Relaxed structures from a DFT study of interstitial Pt in HfZrO4 (Cmmm)

They can include metastable forms and reference structures, such as a clean host or a free molecule. Learned potentials proposed many of the starting structures, and made any amorphous part.

A periodic cell (Hf12O48PtZr12, charge +1, net moment 1 μB), relaxed in DD-RSH-CAM with forces of up to 0.11 eV/Å left:
73
Lattice="6.855 -6.8707 0 -6.855 -6.8707 0 0 0 -9.7154" pbc="T T T"
Hf -0.012 -13.715 -9.706
Hf -3.41 -10.287 -9.697
O -1.316 -10.323 -9.678
Hf -0.035 -6.867 -9.692
O 4.739 -6.854 -9.694
O -2.134 -6.839 -9.686
O 0.031 -12.396 -8.094
Zr 0.069 -10.286 -8.098
O -3.415 -8.971 -8.094
O 3.423 -8.971 -8.116
O 0.008 -8.189 -8.078
Zr -3.432 -6.86 -8.09
Zr 3.361 -6.873 -8.096
O 0.009 -5.537 -8.068
O -3.433 -4.751 -8.126
O 3.399 -4.764 -8.1
Zr 0.007 -3.429 -8.104
O -0.01 -1.318 -8.1
Hf -3.413 -10.315 -6.489
O -1.309 -10.306 -6.5
O -4.782 -6.873 -6.479
O -2.114 -6.89 -6.47
Hf -0.015 -6.857 -6.464
Hf 6.84 -6.872 -6.497
O 4.746 -6.837 -6.516
Hf -3.39 -3.421 -6.502
O -1.29 -3.45 -6.508
O 1.354 -3.413 -6.479
O 1.346 -10.271 -6.441
O 2.096 -6.9 -6.436
O -0.044 -12.413 -4.878
Zr -0.054 -10.345 -4.892
O -3.419 -8.988 -4.854
O 3.695 -9.02 -4.92
Zr -3.488 -6.914 -4.88
Zr 3.504 -6.887 -4.885
O -0.047 -5.504 -4.878
O -3.407 -4.797 -4.917
O 3.49 -4.763 -4.878
Zr 0.042 -3.384 -4.891
O -0.012 -1.308 -4.851
O -0.042 -8.171 -4.795
Hf -3.247 -3.626 -3.278
Hf -0.004 -13.698 -3.229
O 1.353 -10.555 -3.232
O -1.323 -10.3 -3.248
Pt 1.715 -8.579 -3.239
O -4.782 -6.862 -3.231
O 4.753 -6.859 -3.23
O -2.174 -6.76 -3.249
Hf -0.178 -6.663 -3.2
O 2.077 -6.604 -3.246
O -1.251 -3.529 -3.23
Hf 3.434 -3.461 -3.249
O 1.357 -3.427 -3.248
O 3.472 -8.988 -1.684
O -0.06 -12.397 -1.6
Zr -0.073 -10.272 -1.593
O -3.412 -8.981 -1.627
O -0.265 -8.14 -1.558
Zr -3.467 -6.905 -1.587
Zr 3.484 -6.814 -1.587
O -0.017 -5.492 -1.561
O -3.378 -4.785 -1.601
O 3.475 -4.746 -1.601
Zr 0.064 -3.375 -1.598
O -0.005 -1.301 -1.625
O 1.334 -10.259 -0.043
O -4.779 -6.876 0
O 2.084 -6.889 -0.037
Hf -3.41 -3.431 -0.014
O -1.311 -3.399 -0.009
O 1.357 -3.416 0.001

A periodic cell (Hf12O48PtZr12), relaxed in DD-RSH-CAM with forces of up to 0.17 eV/Å left:
73
Lattice="6.855 -6.8707 0 -6.855 -6.8707 0 0 0 -9.7154" pbc="T T T"
O -1.299 -10.351 -9.661
Hf -3.393 -10.322 -9.706
Hf 6.838 -6.869 -9.706
O -2.142 -6.838 -9.691
O 4.749 -6.842 -9.662
O -1.265 -3.488 -9.686
O 0.058 -12.406 -8.097
Zr 0.096 -10.296 -8.092
O -3.404 -8.993 -8.092
O 3.451 -8.999 -8.103
O -0.009 -8.201 -8.103
Zr -3.461 -6.883 -8.101
Zr 3.362 -6.9 -8.087
O 0.032 -5.545 -8.11
O -3.442 -4.784 -8.111
O 3.388 -4.786 -8.096
Zr 0.055 -3.445 -8.101
O -0.004 -1.327 -8.092
O -1.287 -10.356 -6.509
Hf -3.381 -10.342 -6.48
O -4.793 -6.89 -6.473
Hf -0.051 -6.865 -6.496
Hf 6.822 -6.851 -6.48
O -2.15 -6.827 -6.509
O 4.734 -6.839 -6.503
Hf -3.358 -3.468 -6.493
O -1.258 -3.501 -6.513
O 1.382 -3.432 -6.471
O 1.37 -10.256 -6.435
O 2.073 -6.936 -6.436
O 3.758 -9.038 -4.96
O -0.302 -8.17 -4.953
O -0.02 -12.401 -4.865
Zr -0.027 -10.255 -4.88
O -3.406 -9.005 -4.856
Zr -3.482 -6.917 -4.886
Zr 3.45 -6.938 -4.864
O -0.014 -5.527 -4.883
O -3.407 -4.795 -4.869
O 3.483 -4.785 -4.875
Zr 0.065 -3.399 -4.887
O -0.002 -1.318 -4.859
O -2.176 -6.804 -3.251
Hf -0.177 -6.747 -3.262
Hf -3.244 -3.531 -3.26
O -1.235 -3.529 -3.252
Hf -0.006 -13.701 -3.241
O 1.368 -10.47 -3.213
O -1.308 -10.315 -3.245
O -4.783 -6.887 -3.238
O 4.759 -6.884 -3.245
O 2.099 -6.569 -3.208
Hf 3.446 -3.496 -3.241
O 1.369 -3.439 -3.237
Pt 1.744 -8.507 -3.134
O -0.047 -12.411 -1.605
Zr -0.065 -10.287 -1.582
O -3.399 -9 -1.624
O -0.296 -8.181 -1.55
Zr -3.46 -6.91 -1.602
Zr 3.5 -6.899 -1.586
O -0.036 -5.53 -1.614
O -3.389 -4.79 -1.627
O 3.518 -4.772 -1.594
Zr 0.044 -3.406 -1.6
O -0.012 -1.322 -1.622
O 3.76 -9.027 -1.547
O 1.36 -10.266 -0.044
O -4.786 -6.893 -0.018
Hf -0.037 -6.868 -0.008
O 2.087 -6.923 -0.038
Hf -3.369 -3.461 -0.011
O 1.377 -3.433 -0.021

A periodic cell (Hf12O48PtZr12, charge -1, net moment 1 μB), relaxed in DD-RSH-CAM with forces of up to 0.13 eV/Å left:
73
Lattice="6.855 -6.8707 0 -6.855 -6.8707 0 0 0 -9.7154" pbc="T T T"
O -1.291 -10.348 -9.676
O -2.16 -6.814 -9.677
Hf -0.049 -6.83 -9.712
O 4.738 -6.845 -9.675
Hf -3.359 -3.488 -9.707
O -1.246 -3.508 -9.672
O 0.054 -12.391 -8.097
Zr 0.086 -10.274 -8.094
O -3.404 -9.004 -8.098
O 3.458 -9.007 -8.096
O -0.013 -8.182 -8.099
Zr -3.478 -6.9 -8.097
Zr 3.363 -6.915 -8.098
O 0.042 -5.516 -8.099
O -3.449 -4.802 -8.097
O 3.391 -4.797 -8.097
Zr 0.071 -3.42 -8.097
O -0.003 -1.313 -8.096
Hf -3.371 -10.348 -6.477
O -1.29 -10.344 -6.517
O -4.798 -6.894 -6.463
O -2.162 -6.809 -6.521
Hf -0.05 -6.831 -6.489
O 4.738 -6.842 -6.518
Hf 6.819 -6.838 -6.477
Hf -3.357 -3.49 -6.484
O -1.247 -3.505 -6.519
O 1.391 -3.423 -6.462
O 1.374 -10.249 -6.435
O 2.071 -6.939 -6.437
O 3.798 -9.037 -5.003
O -0.362 -8.147 -5.008
O -0.025 -12.393 -4.871
Zr -0.015 -10.222 -4.862
O -3.398 -9.009 -4.859
Zr 3.459 -6.962 -4.865
Zr -3.468 -6.911 -4.881
O -0.029 -5.515 -4.867
O -3.383 -4.799 -4.861
O 3.476 -4.793 -4.873
Zr 0.061 -3.402 -4.882
O -0.012 -1.307 -4.859
Hf -0.006 -13.678 -3.239
O 1.413 -10.542 -3.234
O -1.314 -10.338 -3.238
Pt 1.725 -8.582 -3.237
O -4.784 -6.887 -3.24
O -2.192 -6.834 -3.239
Hf -0.181 -6.803 -3.247
O 4.763 -6.846 -3.241
O 2.033 -6.623 -3.243
Hf -3.231 -3.501 -3.234
O -1.217 -3.485 -3.241
Hf 3.451 -3.508 -3.239
O 1.375 -3.43 -3.238
O -0.028 -12.394 -1.605
Zr -0.019 -10.228 -1.608
O -3.396 -9.01 -1.62
Zr 3.461 -6.963 -1.617
Zr -3.469 -6.911 -1.597
O -0.03 -5.518 -1.616
O -3.382 -4.801 -1.614
O 3.477 -4.793 -1.607
Zr 0.054 -3.404 -1.596
O -0.012 -1.308 -1.62
O 3.813 -9.043 -1.473
O -0.347 -8.155 -1.475
Hf -3.375 -10.348 -0.002
O 1.375 -10.25 -0.042
O -4.799 -6.894 -0.017
O 2.072 -6.939 -0.043
Hf 6.818 -6.842 0
O 1.39 -3.423 -0.018

A periodic cell (Hf12O48PtZr12, charge -2), relaxed in DD-RSH-CAM with forces of up to 0.21 eV/Å left:
73
Lattice="6.855 -6.8707 0 -6.855 -6.8707 0 0 0 -9.7154" pbc="T T T"
O -2.11 -6.857 -9.705
O 2.1 -6.821 -9.659
O -1.282 -3.522 -9.666
Hf -0.021 -0.035 -9.701
O -1.3 -10.318 -9.647
O 4.78 -6.899 -9.623
O 0.05 -12.434 -8.097
Zr 0.097 -10.321 -8.112
O 3.396 -9.016 -8.113
O -3.413 -8.95 -8.11
O 0.038 -8.215 -8.128
Zr -3.458 -6.867 -8.107
Zr 3.428 -6.882 -8.053
O 0.008 -5.565 -8.104
O -3.429 -4.805 -8.105
O 3.396 -4.757 -8.099
Zr 0.07 -3.479 -8.106
O 0.028 -1.362 -8.098
O -1.285 -10.281 -6.564
Hf -3.378 -10.289 -6.493
O -4.775 -6.904 -6.473
O -2.124 -6.892 -6.501
Hf -0.021 -6.918 -6.511
O 4.753 -6.92 -6.471
Hf 6.8 -6.882 -6.482
Hf -3.396 -3.477 -6.49
O -1.285 -3.479 -6.531
O 1.359 -3.443 -6.464
O 1.352 -10.303 -6.444
O 2.066 -6.928 -6.424
O 3.672 -4.792 -5.065
O 3.644 -9.04 -4.982
O -0.037 -12.436 -4.899
Zr -0.07 -10.298 -4.872
O -0.174 -8.197 -4.928
Zr -3.454 -6.954 -4.87
O 0.001 -5.525 -4.937
O -3.41 -4.805 -4.874
Zr -0.009 -3.391 -4.89
O 0.007 -1.329 -4.86
O -3.458 -9.044 -4.833
Zr 3.337 -6.927 -4.746
Hf 0.006 -13.708 -3.254
O 1.269 -10.577 -3.302
O -1.372 -10.389 -3.261
Hf 3.447 -10.283 -3.279
O -2.101 -6.87 -3.264
Hf -0.063 -6.697 -3.303
O 2.419 -5.758 -3.278
Hf 3.315 -3.797 -3.28
O -1.315 -3.505 -3.278
O -4.761 -6.888 -3.244
O 4.81 -6.909 -3.245
O 1.286 -3.381 -3.244
Pt 1.732 -8.339 -2.634
O -3.446 -9.019 -1.653
O -3.422 -4.8 -1.655
O -0.057 -12.453 -1.592
Zr -0.125 -10.367 -1.629
Zr -3.411 -6.947 -1.631
Zr 3.463 -6.802 -1.618
O -0.027 -5.53 -1.619
Zr -0.059 -3.395 -1.625
O -0.01 -1.333 -1.625
O 3.781 -9.059 -1.505
O -0.257 -8.245 -1.532
O 3.675 -4.734 -1.462
O 1.344 -10.33 -0.067
Hf -3.408 -10.256 -0.002
O -4.765 -6.901 -0.029
Hf 0.024 -6.874 -0.022
Hf -3.398 -3.489 -0.032
O 1.343 -3.445 -0.05

A periodic cell (Hf12O48PtZr12, charge -4), relaxed in DD-RSH-CAM with forces of up to 0.14 eV/Å left:
73
Lattice="6.855 -6.8707 0 -6.855 -6.8707 0 0 0 -9.7154" pbc="T T T"
Hf 0.025 -6.884 -9.684
O -4.736 -6.762 -9.71
O 4.74 -6.79 -9.66
O -2.086 -6.932 -9.607
O 1.318 -3.589 -9.582
O -1.371 -3.405 -9.613
O -1.33 -10.474 -9.538
O -3.469 -8.958 -8.15
O 0.062 -12.392 -8.068
Zr 0.074 -10.321 -8.1
O 3.401 -8.94 -8.101
O 0.019 -8.221 -8.096
Zr -3.505 -6.853 -8.101
Zr 3.396 -6.804 -8.109
O 0.01 -5.558 -8.064
O -3.454 -4.744 -8.076
O 3.404 -4.735 -8.139
Zr -0.015 -3.412 -8.054
O 0.037 -1.291 -8.123
Hf -0.005 -13.729 -6.489
Hf -3.385 -10.292 -6.53
O -1.285 -10.289 -6.493
O 1.394 -10.287 -6.471
O -2.121 -6.877 -6.527
Hf -0.04 -6.91 -6.466
O 2.086 -6.865 -6.468
O 4.73 -6.815 -6.521
Hf -3.349 -3.401 -6.469
O -1.324 -3.383 -6.453
O -4.761 -6.895 -6.438
O 1.366 -3.371 -6.413
O -3.267 -8.973 -4.959
O -0.18 -5.523 -5.041
O -0.212 -1.27 -4.966
O 0.028 -12.396 -4.896
Zr -3.364 -6.899 -4.855
Zr 3.439 -6.895 -4.884
O 3.407 -4.779 -4.927
O -3.402 -4.745 -4.894
Zr 0.106 -10.249 -4.85
O 3.42 -8.968 -4.849
O 0.059 -8.14 -4.822
Zr 0.099 -3.375 -4.703
O -1.305 -10.433 -3.408
O -2.019 -6.81 -3.28
O 4.758 -6.834 -3.277
O -4.711 -6.628 -3.316
Hf 3.502 -3.532 -3.263
Hf -0.008 -0.007 -3.278
O 1.315 -10.265 -3.21
O 2.165 -6.918 -3.235
Hf 0.15 -6.48 -3.245
O 1.063 -4.522 -3.241
Hf -3.461 -3.513 -3.213
O -1.388 -3.433 -3.231
Pt 1.81 -1.838 -2.487
O -0.072 -12.347 -1.654
Zr -0.33 -10.112 -1.604
O -2.351 -9.184 -1.574
O 3.454 -8.983 -1.613
O 0.095 -8.106 -1.639
Zr -3.2 -6.984 -1.62
Zr 3.52 -6.911 -1.611
O -3.379 -4.774 -1.588
O 3.468 -4.805 -1.623
Zr 0.064 -3.45 -1.612
O -0.31 -1.237 -1.474
O -0.222 -5.55 -1.441
Hf -3.478 -10.216 -0.113
Hf 0.021 -13.62 -0.047
O 1.299 -10.25 -0.039
Hf 3.413 -10.311 -0.003
O 2.113 -6.855 -0.038

A periodic cell (Hf12O48PtZr12, charge -4), relaxed in DD-RSH-CAM:
73
Lattice="6.855 -6.8707 0 -6.855 -6.8707 0 0 0 -9.7154" pbc="T T T"
O -4.767 -6.877 -9.693
Hf -0.017 -6.884 -9.691
O 4.732 -6.813 -9.66
O -2.074 -6.93 -9.597
O 1.352 -3.476 -9.622
O -1.344 -3.402 -9.633
O -1.296 -10.461 -9.546
O 0.07 -12.397 -8.064
Zr 0.111 -10.326 -8.09
O -3.434 -8.992 -8.131
O 3.408 -8.971 -8.098
O 0.043 -8.23 -8.097
Zr -3.475 -6.878 -8.082
Zr 3.387 -6.857 -8.101
O 0.03 -5.543 -8.076
O -3.458 -4.759 -8.084
O 3.434 -4.77 -8.136
Zr 0.004 -3.418 -8.067
O 0.003 -1.3 -8.11
Hf -3.365 -10.314 -6.516
O -1.262 -10.298 -6.507
Hf -6.843 -6.868 -6.471
O -2.112 -6.912 -6.516
Hf -0.062 -6.912 -6.472
O 2.088 -6.881 -6.466
O 4.731 -6.853 -6.515
Hf -3.345 -3.437 -6.457
O -1.307 -3.377 -6.463
O 1.4 -10.285 -6.448
O -4.771 -6.928 -6.436
O 1.378 -3.361 -6.433
O -0.141 -5.498 -5.074
O -3.189 -9.034 -4.975
O -0.026 -12.358 -4.91
Zr 3.431 -6.921 -4.882
O -3.383 -4.754 -4.896
O 3.415 -4.801 -4.926
O -0.185 -1.247 -4.909
Zr 0.085 -10.211 -4.847
O 3.429 -8.991 -4.839
O 0.054 -8.13 -4.819
Zr -3.39 -6.967 -4.753
Zr 0.092 -3.381 -4.75
O -1.305 -10.41 -3.359
Hf -0.034 -13.615 -3.254
O 4.737 -6.775 -3.268
O -1.954 -6.672 -3.288
O -4.799 -6.458 -3.326
Hf 0.132 -6.443 -3.253
O 1.067 -4.483 -3.266
Hf 3.484 -3.563 -3.265
O 1.308 -10.268 -3.2
O 2.155 -6.927 -3.232
Hf -3.459 -3.553 -3.221
O -1.372 -3.426 -3.233
Pt 1.78 -1.815 -2.695
Zr -3.286 -6.987 -1.667
O -0.076 -12.325 -1.612
Zr -0.284 -10.107 -1.593
O 3.459 -8.997 -1.624
O 0.056 -8.106 -1.646
Zr 3.492 -6.933 -1.607
O -3.382 -4.776 -1.576
O 3.434 -4.81 -1.611
Zr 0.059 -3.422 -1.635
O -2.536 -9.163 -1.532
O -0.318 -1.214 -1.521
O -0.146 -5.514 -1.426
O 1.316 -10.252 -0.055
Hf 0.017 -13.662 -0.021
Hf -3.428 -10.285 -0.049
O 2.107 -6.882 -0.03
Hf -3.423 -3.449 -0.009

A periodic cell (Hf12O48PtZr12, charge -3, net moment 1 μB), relaxed in HSE06 with forces of up to 0.18 eV/Å left:
73
Lattice="6.855 -6.8707 0 -6.855 -6.8707 0 0 0 -9.7154" pbc="T T T"
O -2.137 -6.8 -9.664
Hf -0.037 -0.041 -9.705
O -1.335 -10.278 -9.633
O 1.371 -10.336 -9.639
O 4.738 -6.889 -9.615
O -1.277 -3.562 -9.612
O 0.029 -12.417 -8.085
Zr 0.013 -10.301 -8.063
O -3.452 -8.961 -8.102
O 3.412 -8.981 -8.105
O 0.014 -8.173 -8.12
Zr -3.498 -6.859 -8.1
Zr 3.343 -6.877 -8.097
O 0.042 -5.524 -8.09
O -3.412 -4.779 -8.087
O 3.38 -4.756 -8.081
Zr 0.095 -3.456 -8.089
O 0.003 -1.361 -8.094
Hf -3.354 -10.291 -6.463
O -1.314 -10.244 -6.471
O -4.799 -6.865 -6.455
Hf -0.034 -6.857 -6.493
O 4.716 -6.89 -6.536
Hf 6.791 -6.895 -6.478
O -2.146 -6.848 -6.519
Hf -3.384 -3.437 -6.487
O -1.279 -3.427 -6.504
O 1.377 -10.244 -6.419
O 2.059 -6.907 -6.429
O 1.38 -3.405 -6.436
O -0.226 -12.37 -5.053
O 3.653 -8.997 -4.954
O -0.233 -8.127 -4.949
Zr -3.438 -6.905 -4.874
O -0.051 -5.48 -4.911
O -3.431 -4.783 -4.891
O 3.493 -4.762 -4.909
O -3.435 -8.984 -4.832
Zr 3.458 -6.918 -4.838
Zr 0.025 -3.331 -4.848
O 0.026 -1.25 -4.81
Zr 0.086 -10.24 -4.742
Hf 0.104 -13.345 -3.26
O 1.087 -11.369 -3.272
O -2.133 -6.787 -3.264
Hf -0.064 -6.774 -3.294
O 4.804 -6.803 -3.258
O 2.096 -6.462 -3.349
O -1.333 -3.472 -3.288
O -1.382 -10.316 -3.235
O -4.74 -6.946 -3.23
Hf -3.413 -3.52 -3.236
Hf 3.417 -3.534 -3.23
O 1.317 -3.423 -3.21
Pt 1.69 -8.633 -2.69
O 0.023 -1.265 -1.652
Zr 0.052 -10.323 -1.636
O -3.407 -8.994 -1.628
Zr -3.392 -6.922 -1.61
Zr 3.531 -6.947 -1.63
O -0.036 -5.484 -1.634
O -3.433 -4.797 -1.605
O 3.472 -4.775 -1.577
Zr -0.104 -3.317 -1.611
O 4.029 -9.055 -1.472
O -0.347 -8.122 -1.532
O -0.205 -12.412 -1.446
Hf -3.39 -10.32 -0.004
O -4.782 -6.874 -0.036
O 2.075 -6.862 -0.028
Hf -0.02 -6.818 -0.035
Hf -3.404 -3.444 -0.004
O 1.347 -3.396 -0.048

A periodic cell (Hf12O48PtZr12), relaxed in HSE06 with forces of up to 0.27 eV/Å left:
73
Lattice="6.855 -6.8707 0 -6.855 -6.8707 0 0 0 -9.7154" pbc="T T T"
O -1.282 -10.36 -9.68
Hf -3.373 -10.348 -9.714
Hf -0.055 -6.862 -9.688
O -2.15 -6.818 -9.682
O 4.729 -6.837 -9.69
Hf -3.353 -3.47 -9.697
O -1.257 -3.508 -9.676
O 0.061 -12.405 -8.096
Zr 0.114 -10.297 -8.1
O -3.397 -8.993 -8.102
O 3.456 -8.998 -8.088
O -0.014 -8.206 -8.087
Zr -3.468 -6.886 -8.091
Zr 3.348 -6.901 -8.109
O 0.034 -5.538 -8.079
O -3.445 -4.789 -8.079
O 3.385 -4.789 -8.095
Zr 0.064 -3.442 -8.09
O -0.01 -1.327 -8.102
O -1.297 -10.354 -6.54
Hf -3.386 -10.323 -6.485
O -4.796 -6.895 -6.458
Hf -0.039 -6.866 -6.47
Hf 6.83 -6.868 -6.484
O -2.139 -6.835 -6.503
O 4.747 -6.84 -6.54
Hf -3.366 -3.464 -6.465
O -1.267 -3.494 -6.508
O 1.386 -3.429 -6.453
O 1.372 -10.259 -6.426
O 2.075 -6.928 -6.436
O -0.05 -12.405 -4.873
Zr -0.064 -10.282 -4.896
O -3.394 -8.998 -4.851
O 3.774 -9.026 -4.926
O -0.312 -8.181 -4.921
Zr -3.464 -6.91 -4.877
Zr 3.496 -6.905 -4.893
O -0.037 -5.527 -4.865
O 3.522 -4.778 -4.884
Zr 0.046 -3.405 -4.878
O -0.017 -1.323 -4.853
O -3.389 -4.792 -4.848
Pt 1.742 -8.506 -3.358
O 1.382 -10.486 -3.269
O 2.082 -6.548 -3.276
Hf -0.012 -13.696 -3.237
O -1.308 -10.316 -3.23
O -4.79 -6.889 -3.24
O 4.759 -6.882 -3.232
O -2.181 -6.8 -3.223
Hf -0.179 -6.744 -3.212
Hf -3.24 -3.529 -3.212
O -1.231 -3.536 -3.223
Hf 3.452 -3.5 -3.237
O 1.377 -3.439 -3.24
O -0.019 -12.391 -1.613
Zr -0.018 -10.246 -1.601
O -3.401 -9.006 -1.621
Zr 3.437 -6.951 -1.62
Zr -3.49 -6.92 -1.588
O -0.011 -5.523 -1.587
O -3.411 -4.799 -1.605
O 3.485 -4.795 -1.604
Zr 0.07 -3.396 -1.586
O -0.006 -1.317 -1.62
O 3.779 -9.039 -1.515
O -0.318 -8.166 -1.521
O 1.384 -10.248 -0.048
O -4.804 -6.894 -0.002
O 2.059 -6.946 -0.047
Hf 6.812 -6.847 0
O 1.393 -3.43 -0.005

A periodic cell (Hf12O48PtZr12, charge -3, net moment 1 μB), relaxed in DD-RSH-CAM:
73
Lattice="6.855 -6.8707 0 -6.855 -6.8707 0 0 0 -9.7154" pbc="T T T"
O -2.142 -6.796 -9.667
Hf -0.032 -0.04 -9.701
O -1.338 -10.287 -9.628
O 1.364 -10.34 -9.632
O 4.738 -6.884 -9.626
O -1.272 -3.554 -9.622
O 0.023 -12.42 -8.086
Zr 0.01 -10.299 -8.066
O -3.448 -8.957 -8.103
O 3.418 -8.984 -8.103
O 0.007 -8.168 -8.116
Zr -3.484 -6.852 -8.098
Zr 3.354 -6.876 -8.105
O 0.029 -5.523 -8.09
O -3.405 -4.772 -8.079
O 3.388 -4.755 -8.083
Zr 0.079 -3.459 -8.088
O 0.001 -1.362 -8.095
Hf -3.359 -10.288 -6.471
O -1.316 -10.249 -6.475
O -4.789 -6.861 -6.459
Hf -0.027 -6.855 -6.49
O 4.718 -6.878 -6.539
Hf 6.797 -6.896 -6.485
O -2.146 -6.848 -6.512
Hf -3.393 -3.429 -6.478
O -1.281 -3.421 -6.497
O 1.368 -10.254 -6.419
O 2.069 -6.891 -6.444
O 1.373 -3.409 -6.444
O -0.216 -12.387 -5.049
O 3.627 -8.981 -4.953
O -0.21 -8.126 -4.954
Zr -3.44 -6.9 -4.877
Zr 3.464 -6.897 -4.852
O -0.059 -5.486 -4.901
O -3.425 -4.775 -4.882
O 3.49 -4.743 -4.907
Zr 0.028 -3.336 -4.853
O -3.438 -8.977 -4.842
O 0.03 -1.257 -4.826
Zr 0.077 -10.253 -4.741
O 2.1 -6.502 -3.376
Hf 0.11 -13.355 -3.261
O 1.059 -11.375 -3.274
O -2.134 -6.801 -3.263
Hf -0.06 -6.791 -3.292
O 4.796 -6.806 -3.259
O -1.321 -3.457 -3.281
O -1.388 -10.314 -3.235
O -4.733 -6.935 -3.232
Hf -3.391 -3.519 -3.228
Hf 3.415 -3.517 -3.232
O 1.314 -3.42 -3.216
Pt 1.682 -8.662 -2.669
Zr 0.044 -10.332 -1.637
O -3.412 -8.989 -1.621
Zr -3.395 -6.919 -1.606
Zr 3.526 -6.943 -1.637
O -0.03 -5.491 -1.641
O -3.431 -4.794 -1.608
O 3.459 -4.763 -1.586
Zr -0.084 -3.322 -1.607
O 0.027 -1.275 -1.636
O 4.016 -9.058 -1.464
O -0.347 -8.116 -1.522
O -0.187 -12.425 -1.45
Hf -3.394 -10.318 0
O -4.773 -6.872 -0.027
O 2.081 -6.855 -0.018
Hf -0.017 -6.82 -0.035
Hf -3.407 -3.443 -0.001
O 1.345 -3.401 -0.032

A periodic cell (Hf12O48PtZr12, charge +1, net moment 1 μB), relaxed in DD-RSH-CAM with forces of up to 0.14 eV/Å left:
73
Lattice="6.855 -6.8707 0 -6.855 -6.8707 0 0 0 -9.7154" pbc="T T T"
Hf -3.413 -10.317 -9.703
O -1.31 -10.304 -9.69
O -4.782 -6.872 -9.714
Hf 6.839 -6.872 -9.695
O 4.746 -6.838 -9.675
Hf -3.389 -3.422 -9.691
O -1.289 -3.449 -9.684
O 1.353 -3.416 -9.713
O 0.033 -12.397 -8.1
Zr 0.067 -10.29 -8.096
O -3.416 -8.971 -8.099
O 3.422 -8.972 -8.075
O 0.008 -8.188 -8.116
Zr -3.431 -6.858 -8.103
Zr 3.363 -6.869 -8.095
O 0.008 -5.537 -8.125
O -3.433 -4.752 -8.065
O 3.397 -4.762 -8.091
Zr 0.006 -3.43 -8.088
O -0.008 -1.318 -8.092
Hf -0.012 -13.714 -6.488
Hf -3.408 -10.287 -6.495
O -1.316 -10.322 -6.516
O -4.778 -6.873 -6.478
Hf -0.036 -6.866 -6.499
O 4.741 -6.856 -6.5
O -2.136 -6.84 -6.507
Hf -3.408 -3.434 -6.462
O -1.31 -3.399 -6.468
O 1.357 -3.416 -6.477
O 1.338 -10.258 -6.437
O 2.08 -6.89 -6.443
O -0.057 -12.396 -4.875
Zr -0.075 -10.274 -4.888
O -0.267 -8.139 -4.92
Zr -3.467 -6.904 -4.889
Zr 3.486 -6.812 -4.894
O -0.016 -5.491 -4.917
O -3.379 -4.784 -4.876
O 3.472 -4.745 -4.874
Zr 0.064 -3.376 -4.878
O -0.004 -1.301 -4.853
O -3.413 -8.98 -4.849
O 3.474 -8.989 -4.795
Hf -0.184 -6.659 -3.277
Hf -0.006 -13.701 -3.248
O 1.351 -10.56 -3.244
O -1.32 -10.297 -3.228
Pt 1.715 -8.579 -3.238
O -4.784 -6.862 -3.246
O 4.75 -6.862 -3.247
O -2.176 -6.766 -3.228
O 2.079 -6.599 -3.232
Hf -3.241 -3.63 -3.198
O -1.248 -3.523 -3.247
Hf 3.436 -3.459 -3.227
O 1.359 -3.427 -3.229
O -0.044 -8.17 -1.68
O -0.042 -12.415 -1.601
Zr -0.056 -10.348 -1.581
O -3.42 -8.987 -1.622
O 3.697 -9.021 -1.555
Zr -3.488 -6.913 -1.597
Zr 3.505 -6.886 -1.588
O -0.046 -5.504 -1.599
O -3.409 -4.797 -1.558
O 3.487 -4.763 -1.6
Zr 0.042 -3.385 -1.586
O -0.011 -1.308 -1.626
O 1.35 -10.269 -0.033
O -2.115 -6.89 -0.008
Hf -0.017 -6.854 -0.014
O 2.092 -6.902 -0.039

A periodic cell (Hf12O48PtZr12, charge +3, atomic moments summing to 0.9 μB), relaxed in r2SCAN with forces of up to 0.14 eV/Å left:
73
Lattice="6.855 -6.8707 0 -6.855 -6.8707 0 0 0 -9.7154" pbc="T T T"
Hf -3.473 -10.258 -9.675
Hf -6.776 -6.935 -9.677
O -2.072 -6.813 -9.69
Hf -0.038 -6.757 -9.667
Hf -3.325 -3.537 -9.673
O -1.318 -3.492 -9.689
O -1.378 -10.345 -9.64
O 4.843 -6.859 -9.6
O 0.1 -12.389 -8.137
Zr 0.021 -10.275 -8.091
O -3.427 -8.998 -8.065
O 3.417 -9.003 -8.137
O 0.04 -8.173 -8.137
Zr -3.422 -6.9 -8.072
Zr 3.399 -6.894 -8.072
O 0.039 -5.538 -8.065
O -3.469 -4.768 -8.086
O 3.38 -4.781 -8.114
Zr 0.043 -3.414 -8.07
O 0.02 -1.318 -8.063
Hf 0.008 -13.681 -6.484
O -1.307 -10.319 -6.507
O 1.362 -10.265 -6.496
Hf 3.444 -10.282 -6.484
O -4.774 -6.87 -6.484
O -2.068 -6.881 -6.473
Hf 0.005 -6.903 -6.473
O 2.086 -6.92 -6.461
O 4.755 -6.866 -6.451
Hf 3.44 -3.504 -6.473
O -1.339 -3.433 -6.484
O 1.367 -3.444 -6.473
Zr 0.049 -10.291 -4.886
O -3.428 -8.996 -4.894
Zr -3.45 -6.901 -4.887
Zr 3.427 -6.91 -4.867
O 0.062 -5.546 -4.871
O -3.446 -4.778 -4.893
Zr 0.014 -3.415 -4.885
O 0.019 -1.317 -4.892
O 0.067 -12.405 -4.844
O 3.408 -9.011 -4.821
O 0.031 -8.182 -4.821
O 3.348 -4.797 -4.821
O -1.396 -10.327 -3.359
Hf -6.789 -6.927 -3.282
O -2.09 -6.823 -3.268
Hf -0.082 -6.777 -3.286
O 4.825 -6.84 -3.318
Hf -3.37 -3.558 -3.291
O -1.335 -3.502 -3.267
Hf 3.369 -3.38 -3.281
O -4.75 -6.891 -3.22
O 1.332 -3.411 -3.226
O 1.314 -10.325 -3.144
O 2.093 -7.07 -3.003
Zr -0.354 -10.506 -1.66
O -0.127 -12.492 -1.612
O -3.372 -8.978 -1.618
O 3.693 -8.973 -1.627
Pt 1.723 -8.592 -1.621
O -0.246 -8.213 -1.615
Zr -3.394 -6.884 -1.614
Zr 3.801 -6.679 -1.583
O 0.018 -5.55 -1.628
O -3.426 -4.765 -1.614
O 3.572 -4.694 -1.63
Zr -0.014 -3.431 -1.628
O -0.035 -1.337 -1.624
O 1.354 -10.115 -0.24
O 2.133 -6.861 -0.098
O -4.739 -6.904 -0.015
O 1.342 -3.423 -0.021
